Calculated properties

Formula & Space group & System & Method & Remark & Result & experimental value \\
\hline
sodium hexachloroniobate (NaNbCl$_6$) & - & sheet & r2SCAN+D3(BJ)-ATM & - & valence band maximum below the vacuum level 8.00 eV & - \\
CdI2-type ferrous chloride & - & (0001)-plane biaxial strain: -1% & DFT (LDA) & - & calculated E$_g$ 0.00 eV & - \\
K2PtBr6 & Fm-3m & at 2 GPa & HSE06@PBE & - & calculated E$_g$ 1.63 eV & - \\
příbramite (CuSbSe2) & Pnma & - & PET-OMAD-S+D3(BJ) (machine-learned potential) & - & V/N 21.9 A^3/atom & - \\
Sc$_2$BiO$_4$I & P4/mmm & - & DFT-PBEsol & - & V/N 18.9 A^3/atom & - \\
VMn$_2$ & P6$_3$/mmc & - & DFT-PBEsol & doubtful: the average over energy may be far from the value at the Fermi level itself, and can even change the other way & average DOS within approximately ±0.4 eV of the Fermi level 1.476 states/eV per atom & - \\
AgLiZnS2 & I-4m2 & - & DFT-PBEsol & - & softest optical mode frequency at q = 0 (negative if unstable) -56.68 cm-1 & - \\
MgSn$_4$O$_5$ & R3m & - & DFT-r2SCAN & - & m$_e$* 0.52 mₑ & - \\
Pb$_2$CdF$_6$ & I4/mmm & - & HSE06@PBE & - & calculated E$_g$ 5.22 eV & - \\
Co$_3$PtGeSi$_3$ & R3 & (11$\bar{2}$0)-plane biaxial strain: +0.75% & DFT-PBE & - & average DOS within approximately ±0.2 eV of the Fermi level 0.463 states/eV per atom; strain energy per atom 1.210 meV per atom; mean in-plane stress σ$_∥$ (positive = tensile) 2.160 GPa & - \\
Sc2InAl2N5 & R-3m & - & PET-MAD-S 1.6 (machine-learned potential) & - & second-order elastic constant C$_{44}$ 142.9 GPa; ν$_{VRH}$ 0.220; longitudinal wave velocity of the polycrystalline aggregate 8.947 km/s; v$_t$ (polycrystal) 5.358 km/s; Debye temperature Θ$_D$ from the average sound velocity 810.9 K & - \\
maslovite (PtBiTe) & - & - & DFT-PBE & - & average DOS within approximately ±0.4 eV of the Fermi level 0.462 states/eV per atom & - \\
AuGaS$_2$ & P$\bar{3}$m1 & - & DFT (LDA) & - & average DOS within approximately ±0.2 eV of the Fermi level 0.319 states/eV per atom; mean Fermi velocity ⟨v$_F$⟩ 3.913 10⁵ m/s & - \\
ZrSSe & - & sheet & vdW-DF-C09 & - & m$_e$* 0.40 mₑ & - \\
SnGeSe$_4$ & P2/m & - & PBE+D3(BJ) & - & V/N 23.8 A^3/atom & - \\
Pd$_2$Se$_3$S & P2$_1$ & (001)-plane biaxial strain: +1% & rev-vdW-DF2 & - & average DOS within approximately ±0.4 eV of the Fermi level 0.277 states/eV per atom; strain energy per atom 1.408 meV per atom; mean in-plane stress σ$_∥$ (positive = tensile) 1.147 GPa & - \\
In$_4$PAs$_2$Sb & R3m & - & DFT (LDA) & - & V/N 28.4 A^3/atom & - \\
Pb2ZrTiO6 & Pmm2 & +2.4% biaxial strain in the (010) plane, other dimensions held & DFT (LDA) & doubtful & m$_e$* 0.48 mₑ & - \\
ZnCd$_3$Te$_4$ & P$\bar{4}$3m & -3.6% [110] uniaxial strain & PBE+D3(BJ) & without LO-TO splitting & highest Γ-point phonon frequency 175 cm-1 & - \\
Ru$_2$Co$_3$Al$_5$ & P$\bar{6}$m2 & - & SevenNet-0 (machine-learned potential) & - & softest optical mode frequency at q = 0 (negative if unstable) 36.47 cm-1 & - \\
InGaO$_3$ & Cm & +2% [010] uniaxial strain & DFT-r2SCAN & - & calculated E$_g$^dir 1.919 eV & unstrained InGaO3 (β-Ga2O3 type, C2/m): band gap = 3.3 eV (approximate) \\
HfZr2CN2 & P3m1 & at 6 GPa & DFT-PBE & - & ΔV/V$_0$ -2.305 % & - \\
fluorite-type Al2Cu & Fm-3m & started as Fm-3m & EAM (force field) & - & V/N 17.0 A^3/atom & Al2Cu (I4/mcm): volume = 14.96 Å³/atom (diffraction) \\
rock-salt PbTe & Fm-3m & - & GFN1-xTB (tight binding) & - & polycrystalline shear modulus in the Voigt-Reuss-Hill approximation 49.36 GPa; Young's modulus (Voigt–Reuss–Hill average) 126.6 GPa; second-order elastic constant C$_{11}$ 318.7 GPa; second-order elastic constant C$_{12}$ -13.90 GPa; second-order elastic constant C$_{44}$ 14.82 GPa; ν$_{VRH}$ 0.282 & shear modulus = 23.1 GPa, Young's modulus = 54.1 GPa (rock salt, ultrasonic sound velocity), C11 = 104 GPa (rock salt, 300 K), C12 = 7.64 GPa (single crystal, 303.2 K), C44 = 14.04 GPa (single crystal, 200 K), Poisson's ratio = 0.27 (cubic, polycrystal, 293 K, isotropic average from single-crystal data) \\